When Ta3VCo2 (Fmm2) (+1.5% uniaxial strain along [001]) is calculated with HSE, the density of states within about 0.2 eV of the Fermi level is 0.567 states/eV per atom.
When AuCu₂GaS₄ (I4̄2m) ((001) biaxial strain, ε = -1%) is calculated with PBEsol+DMFT, the largest lasting moment of a d shell in the paramagnet is 0.019 μB, the largest instantaneous moment of a d shell is 0.419 μB and the mass enhancement of the quasiparticles is 1.007.
When CoNiPt₆ (P4/mmm) is calculated with PET-OMat-S (machine-learned potential), the elastic constant C44 is 97.50 GPa, the Poisson's ratio (Hill average) is 0.340, the longitudinal speed of sound in a polycrystal is 4.195 km/s, the transverse speed of sound in a polycrystal is 2.066 km/s and the elastic Debye temperature is 282.8 K.
We ran r2SCAN-L on CoGeIrMn (F4̄3m) and found that its density of states within about 0.2 eV of the Fermi level is 0.262 states/eV per atom, its mean Fermi velocity is 5.977 10⁵ m/s, its spin polarisation near the Fermi level is 93.45 % and its largest spin moment on one atom is 3.420 μB.
When A15 AuV₃ (Pm3̄n) is calculated with WC, the density of states within about 0.2 eV of the Fermi level is 1.791 states/eV per atom.
We ran GGA-PBEsol on InMgSb (R3m) ((0001) biaxial strain, ε = -1.2%) and found that its density of states within about 0.2 eV of the Fermi level is 0.337 states/eV per atom, its energy relative to the unstrained cell is 1.193 meV/atom and its mean in-plane stress, positive in tension is -0.634 GPa.
When Ge₂Si₅Sn (Pmm2) is calculated with HSE, the calculated band gap is 0.87 eV.
When Hg₄S₅Sn (R3̄m) is calculated with vdW-DF-C09, the energy of formation is -0.47 eV/atom.
We ran DFT-LDA on TiCo2Sn (P4/mmm) (+1% biaxial strain in the (001) plane) and found that its net moment is 0.32 μB/atom. Experimentally, unstrained TiCo2Sn (L2_1 Heusler, Fm-3m) has a saturation moment per atom of 0.4925 μB (5 K, SQUID magnetometry).
We ran PET-OMat-S (machine-learned potential) on MnNi₅RhTa (Pmmm) (uniaxial strain ∥ [010]: +0.8%) and found that its energy relative to the unstrained cell is 0.627 meV/atom and its uniaxial stress, positive in tension is 1.996 GPa.
When Hf3CdHg2Ga6 (C2/m) (at 3 GPa) is calculated with GGA-PBEsol, the density of states within about 0.4 eV of the Fermi level is 0.319 states/eV per atom.
We ran AM05 on ferrous oxide (FeO) (P6₃mc) (using the CoO cell parameters) and found that its density of states within about 0.2 eV of the Fermi level is 1.214 states/eV per atom, its mean Fermi velocity is 1.792 10⁵ m/s, its spin polarisation near the Fermi level is -25.56 % and its largest spin moment on one atom is 2.534 μB. When FeO (Fm-3m) is measured, the ordered moment is 4.03 μB (for Fe, for the composition Fe₀.₉₉O, at 8 K, by neutron diffraction, on a powder).
When Mn₂SiSnY (I4mm) (uniaxial strain ∥ [110]: -1%) is calculated with GGA-PBEsol, the density of states within about 0.4 eV of the Fermi level is 0.572 states/eV per atom, the largest spin moment on one atom is 2.181 μB, the energy relative to the unstrained cell is 1.102 meV/atom and the uniaxial stress, positive in tension is -1.907 GPa.
We ran GGA-PBEsol on Cu₆NiRh (P4/mmm) and found that its density of states within about 0.2 eV of the Fermi level is 0.744 states/eV per atom.
When Cu₂Nb (I4/mmm) (using the MoCu₂ cell parameters) is calculated with r²SCAN, the elastic Debye temperature is 385.0 K.
When In₂N₆Sc₃Y (Amm2) ((001) biaxial strain, ε = -3.6%) is calculated with vdW-DF-cx (remark: doubtful), the mean electron mass is 0.31 m_e.
We ran r²SCAN on CdAl4As2P2S (Pm) (+0.75% biaxial strain in the (001) plane) and found that its energy relative to the unstrained cell is 1.224 meV/atom and its mean in-plane stress, positive in tension is 1.223 GPa.
When GaMgZn₂ (Pmma) (uniaxial strain ∥ [001]: +1%) is calculated with HSE, the calculated band gap is 0.00 eV.
We ran r²SCAN on Al₂C₂Hf₃Ta (P3̄m1) and found that its energy of formation is -0.76 eV/atom.
We ran HSE on Se₃Ta₂ (P2₁/m) and found that its volume is 20.0 Å³/atom.
When AlC₃Hf₅Ta (P3m1) is calculated with GGA-PBEsol, the energy of formation is -0.54 eV/atom.
When VNi3Si2 (P-6m2) is calculated with r²SCAN, the volume is 11.5 Å³/atom.
When Cu₂Ni₃Sn₂ (C2/m) (external pressure of 3 GPa) is calculated with r²SCAN, the volume is 15.3 Å³/atom.
We ran HSE06+D3(BJ) on Al₄S₂Se₃Te (Pm) and found that its onset of strong absorption (10 per μm) is 2.941 eV, its reflectance at 589 nm is 26.42 %, its refractive index at 589 nm is 3.107, its extinction coefficient at 589 nm is 0.153, its refractive index at 193 nm is 2.404 and its extinction coefficient at 193 nm is 2.428.